Calculations on trigonal ordered Ge₀.₇₅Sn₀.₂₅ (P3̄m1) with SevenNet-l3i5 (machine-learned potential) yield an atomic volume of 26.7 Å³/atom.

Experimentally, CaTiO3 (orthorhombic perovskite, Pnma) has a smallest direct gap of 3.5 eV (Gamma-Gamma, approximate). With HSEsol, we obtain for cubic CaTiO3 (Pm-3m) a computed minimum direct band gap of 3.833 eV.

Calculations on Cd6SeS2Te3 (P31m) with PBE+D3(BJ) (remark: without LO-TO splitting) yield a highest optical phonon frequency at Γ of 262 cm^-1.

With GGA-PBEsol, we obtain for a 2D form of TiZrPTe₂ a workfunction of 5.03 eV.

Calculations on a 2D form of SnSb₂Te₄ with r2SCAN meta-GGA yield a computed minimum direct band gap of 0.893 eV.

Calculations on Sc4InN5 (R-3m) (-0.8% biaxial strain in the (0001) plane) with GGA-PBEsol yield a cell length a of 3.169 Å, a unit-cell edge length c of 38.95 Å, a mass per unit volume of 5.363 g/cm^3, an average distance from each atom to its closest neighbor of 2.232 Å, a shortest Sc–neighbor distance in the first coordination shell of 2.210 Å and a longest Sc–neighbour distance in the first coordination sphere of 2.240 Å.

Calculations on monoclinic ordered GeSe₀.₅Te₀.₅ (P2₁/m) (under +1.2% shear between [010] and [100]) with r2SCAN+rVV10 yield an energy relative to the unstrained structure of 0.608 meV/atom and a tangential stress of 0.626 GPa.

Calculations on rhombohedral La₂FeAlO₆ (R3̄) (uniaxial [0001] strain of -4.5%) with GGA-PBEsol yield a mean lateral strain ε_lat of 1.395 %.

With GGA-PBE, we obtain for a sheet of CrBr3 (+1% biaxial strain in its plane) a total magnetic moment per atom of 0.75 μB/atom.

Calculations on GeSe2 (I-42d) (+1.5% uniaxial strain along [001]) with GGA-PBEsol (remark: without LO-TO splitting) yield a highest optical phonon frequency at Γ of 282 cm^-1.

With GGA-PBEsol, we obtain for monoclinic TiV₃O₈ (C2/m) (under +0.75% shear between [100] and [010]) a DOS near EF (about ±0.4 eV) of 0.504 states/eV per atom, an electron spin polarization in an energy window around EF of 78.84 %, a largest on-site spin moment of 0.769 μ_B, an energy relative to the unstrained structure of 0.232 meV/atom and a tangential stress of 0.938 GPa.

Calculations on hexagonal TaMo₃S₈ (P6̄m2) (uniaxially strained by +4.5% along [0001], zero transverse strain) with PBE+D3(BJ) yield a computed band-gap energy of 0.00 eV.

With GGA-PBEsol, we obtain for orthorhombic Hf₂TiN₃ (Immm) (biaxially strained by +0.8% in the (001) plane) a computed band-gap energy of 0.00 eV.

Calculations on rhombohedral In₄TeSe₂S (R3m) (biaxially strained by -0.75% in the (0001) plane) with DFT-LDA yield a computed band-gap energy of 0.15 eV.

Calculations on fluorite-type LuH2 (Fm-3m) (+0.5% biaxial strain in the (111) plane) with GGA-PBE yield a softest optical mode frequency at q = 0 (negative if unstable) of 941.9 cm^-1.

Calculations on monoclinic Ta₄VC₅ (C2/m) with SCAN yield a DOS near EF (about ±0.2 eV) of 0.324 states/eV per atom.

With GGA-PBE, we obtain for tetragonal Ni₁₂HgAl₃ (P4/mmm) a DOS near EF (about ±0.4 eV) of 0.979 states/eV per atom, an electron spin polarization in an energy window around EF of -33.91 % and a largest on-site spin moment of 0.322 μ_B.

With PBE+U, we obtain for rhombohedral Zn₄S₂SeTe (R3m) a computed band-gap energy of 0.28 eV.

With PET-OMAD-S (machine-learned potential), we obtain for In3Al2N2Sb3 (Imm2) a heat of formation of -0.01 eV per atom.

With PBE+U, we obtain for tetragonal Ni₁₁CdO₁₆ (P4̄m2) an atomic volume of 10.4 Å³/atom.

Calculations on monoclinic CoPtGe₂ (P2₁) with revPBE (remark: doubtful: it includes the strain energy of another functional's geometry) yield a heat of formation of -0.11 eV per atom.

As measured, BaTiO3 (P4mm) has a band gap of 3.3 eV (n-type). With B3LYP, we obtain for tetragonal BaTiO₃ (biaxially strained by +1.5% in the (100) plane) a computed band-gap energy of 3.53 eV.

With GW (G0W0 from PBE), we obtain for CsRbH2 (P4/mmm) a computed band-gap energy of 4.24 eV.

With r2SCAN meta-GGA, we obtain for monoclinic YScAlN₃ (Cm) (remark: doubtful) a me* of 0.33 m_0.

Calculations on cubic BeCo (Pm3̄m) with DFT-LDA yield a total magnetic moment per atom of 0.16 μB/atom.

In the lab, Ti (hcp, P63/mmc) shows a Debye temperature of 420 K (determined near 4 K). With GFN1-xTB (tight binding), we obtain for fcc Ti a θD from elastic constants of 473.4 K.

In experiments on unstrained In0.5Ga0.5P (alloy, F-43m), the highest zone-centre phonon is 372 cm⁻¹ (infrared transmission). With vdW-DF2, we obtain for tetragonal ordered In₀.₅Ga₀.₅P (P4̄m2) (lattice parameters set to InGaAs₂ values) (remark: without LO-TO splitting) a highest optical phonon frequency at Γ of 250 cm^-1.

With PBE0@PBE, we obtain for orthorhombic ordered Mg₀.₇₅Cd₀.₂₅F₂ (Cmmm) (uniaxial [100] strain of +4.5%) a computed band-gap energy of 7.79 eV.

As measured, unstrained PbCO3 (Pnma) has a band gap of 4.4 eV. Calculations on cerussite (PbCO₃) (Pnma) (lattice parameters set to CaCO₃ values) with GGA-PBE yield a computed band-gap energy of 2.81 eV.

Calculations on cubic Li₂IrGa (F4̄3m) with GGA-PBEsol (remark: without LO-TO splitting) yield a highest optical phonon frequency at Γ of 447 cm^-1.

With GGA-PBE, we obtain for Au2InSnSb2 (R3m) (+1.5% uniaxial strain along [0001]) an atomic volume of 26.3 Å³/atom.

With GFN1-xTB (tight binding), we obtain for monoclinic Ge₁₁C (Cm) a computed band-gap energy of 0.00 eV.